Q: What does PET-OMAD-S (machine-learned potential) give for BaCaW$_2$O$_8$ in I$\bar{4}$, no. 82?
A: The mean atomic volume is 15 Å3/atom.

Task: estimate the DFT (PBEsol) result for BaCaAuAs in F$\bar{4}$3m, no. 216.
Answer: mean atomic volume 27 Å3/atom

Task: estimate the r2SCAN+D3(BJ) result for ZrSn2Se4Te2 in P3m1 (+1.5% biaxial strain in the (0001) plane).
Answer: mean atomic volume 28 Å3/atom

Q: What does BEEF-vdW give for V$_3$Zn$_6$Al$_2$Ga in C2/m, no. 12 (at 4 GPa)?
A: The mean atomic volume is 14 Å3/atom.

Q: What does Stillinger-Weber (force field) give for HgZnSe2 in R3m?
A: The mean atomic volume is 25 Å3/atom.

Q: What does MS-B86bl give for MnFe$_7$N$_2$ in I4/mmm, no. 139?
A: The mean atomic volume is 11 Å3/atom.

Task: estimate the DFT (r2SCAN) result for BeInAlTeSe$_3$ in P1, no. 1.
Answer: mean atomic volume 26 Å3/atom

Task: estimate the SevenNet-l3i5 (machine-learned potential) result for Mg$_3$HgO$_4$ in Cmmm, no. 65.
Answer: mean atomic volume 11 Å3/atom

Task: estimate the vdW-DF2 result for MAX-phase niobium germanium carbide.
Answer: mean atomic volume 15 Å3/atom

Q: What does HISS give for quaternary Heusler MnCoNiSn?
A: The mean atomic volume is 14 Å3/atom.

Q: What does DFT (r2SCAN) give for Na3YP2O8 in C2/m?
A: The mean atomic volume is 12 Å3/atom.

Task: estimate the optB88-vdW result for TiCoSi in P$\bar{6}$2m, no. 189.
Answer: mean atomic volume 13 Å3/atom

Task: estimate the PET-MAD-S 1.6 (machine-learned potential) result for Cs$_2$TiBr$_5$I in I4mm, no. 107 (+1% biaxial strain in the (110) plane).
Answer: mean atomic volume 37 Å3/atom

Q: What does DFT (PBEsol) give for Nb$_6$C$_2$O$_3$N in Cm, no. 8?
A: The mean atomic volume is 12 Å3/atom.

Task: estimate the r2SCAN+rVV10 result for La$_5$Ag in P4/mmm, no. 123.
Answer: mean atomic volume 32 Å3/atom

Q: What does DFT (r2SCAN) give for Mg$_3$Cd$_3$Zn$_2$O$_8$ in P4mm, no. 99?
A: The mean atomic volume is 11 Å3/atom.

Task: estimate the rVV10 result for VPt2S3Se3 in P3m1.
Answer: mean atomic volume 20 Å3/atom

Q: What does SCAN+rVV10 give for LaOsSi$_3$ in I4mm, no. 107 (-3% biaxial strain in the (001) plane)?
A: The mean atomic volume is 17 Å3/atom.

Task: estimate the DFT (r2SCAN) result for Mg$_2$HfZn$_3$ in P4/mmm, no. 123.
Answer: mean atomic volume 17 Å3/atom

Q: What does r2SCAN-L give for trichromium silicide in Fm$\bar{3}$m, no. 225 (+1.6% uniaxial strain along [001]) (remark: doubtful)?
A: The mean atomic volume is 12 Å3/atom.
Measurements on unstrained Cr3Si (Pm-3n) find a volume of 11.81 Å³/atom (diffraction).

Q: What does HSE06+D3(BJ) give for PtZr$_2$S$_3$Te$_3$ in Cm, no. 8?
A: The mean atomic volume is 23 Å3/atom.

Q: What does r2SCAN+D3(BJ)-ATM give for Ti$_2$Ge$_5$C$_7$ in R3m, no. 160 (-1.2% biaxial strain in the (0001) plane)?
A: The mean atomic volume is 12 Å3/atom.

Q: What does PET-OMat-S (machine-learned potential) give for HfTiMoZn in F$\bar{4}$3m, no. 216?
A: The mean atomic volume is 17 Å3/atom.

Task: estimate the DFT-LDA result for RuAlO4 in P21/c (remark: doubtful).
Answer: mean atomic volume 9 Å3/atom